First-principles data

* AIS (P3m1, #156): r2SCAN+rVV10 volume 21 Å³ per atom; vs measured: AgInS2 (R-3m): volume = 19.76 Å³/atom (diffraction)
* Gd2Pd (Pnma): DFT (r2SCAN) E_form -0.6 eV/atom
* phosphorus triiodide (P63, #173): optB86b-vdW E_form 0.0 eV/atom; vs measured: formation enthalpy = -10.9 kcal/mol (298 K, relative to white phosphorus)
* SnSO3 (R-3, #148): r2SCANh calculated min. direct gap 4.24 eV, density ρ 3.34 g/cm3, E_compound − E_competing phases 264 meV atom⁻¹
* HeAl2F6 (Fd-3m, #227): DD-r2SCANH calculated E_gap 16.2 eV
* lead scandium niobate (Cm, #8): r2SCAN+rVV10 E_form -2.6 eV/atom
* Rb2In4O7 (P-31m): DFT (r2SCAN) electron effective mass 0.29 m_e
* RbMn2CuSb2 (I4/mmm, #139): r2SCAN+rVV10 density ρ 4.99 g/cm3, E_compound − E_competing phases 134 meV atom⁻¹, cohesive energy (E_coh) 3.12 eV/atom
* Rb2AgVSe4 (Fddd, #70): DFT (PBE) E_form -0.9 eV/atom
* FeCl3 (C2/m): r2SCAN+U E_form -1.0 eV/atom; vs measured: FeCl3 (R-3): formation enthalpy = -399.4 kJ/mol, or -1.035 eV/atom (298.15 K, quoted from published thermochemical data)
* manganese monoxide (P321, #150), transition: Néel: r2SCAN+U fit to orders, mean field mean-field Néel temperature T_N from energy mapping 920 K
* Cs3CeF6 (Fm-3m): r2SCAN+U calculated min. direct gap 1.59 eV
* Cs2CaCrF6 (P4/mmm): r2SCAN+U calculated E_gap 1.8 eV
* LiSr(O2)3 (Pm-3): DFT (PBE) largest site-resolved magnetic moment 0.32 Bohr magnetons, μ_0M_s 0.37 T, Fermi-level spin polarization magnitude 100 %, FM stabilisation energy against the most favourable competing order 19 meV per magnetic atom
* KAgTa2O6 (Fm-3m, #225), start: r²SCAN: G0W0@r2SCAN G0W0-corrected r2SCAN minimum direct band gap 3.85 eV, difference between the direct and fundamental band gaps (G0W0 from r2SCAN) 0.04 eV
* LaMgSi2 (I41/amd, #141): DFT (r2SCAN) magnetic moment per atom 0.0 μB per atom
* LaAgAu (Pnma, #62): DFT (PBEsol) average linear CTE at 300 K from full quasi-harmonic PBEsol calculations 15.8 ppm/K, proportion of the expansion from γ > 0 modes offset by γ < 0 modes at 300 K in PBEsol 0.0 %
* CsCoTiO4 (Pmmn, #59): r2SCAN+rVV10 B_0 91 GPa
* potassium tin iodide (Pnma, #62): DFT (r2SCAN) E_form -1.0 eV/atom
* RbCaSb (P4/nmm): r2SCAN+rVV10 density ρ 3.40 g/cm3, E_compound − E_competing phases -85 meV atom⁻¹, cohesive energy (E_coh) 2.94 eV/atom
* AuMo2S4Br (Pmc21, #26): r2SCAN+rVV10 calculated E_gap 1.1 eV
* CaAl2P2 (P63/mmc): DFT (r2SCAN) magnetic moment per atom 0.0 μB per atom
* arsenic(III) oxide (R3m, #160): rev-vdW-DF2 E_form -1.2 eV/atom; vs measured: As2O3 (phase not stated): formation enthalpy = -157 kcal/mol, or -1.362 eV/atom (298 K)
* rubidium hexafluorohafnate (Fm-3m, #225): DFT (PBE) E_form -3.4 eV/atom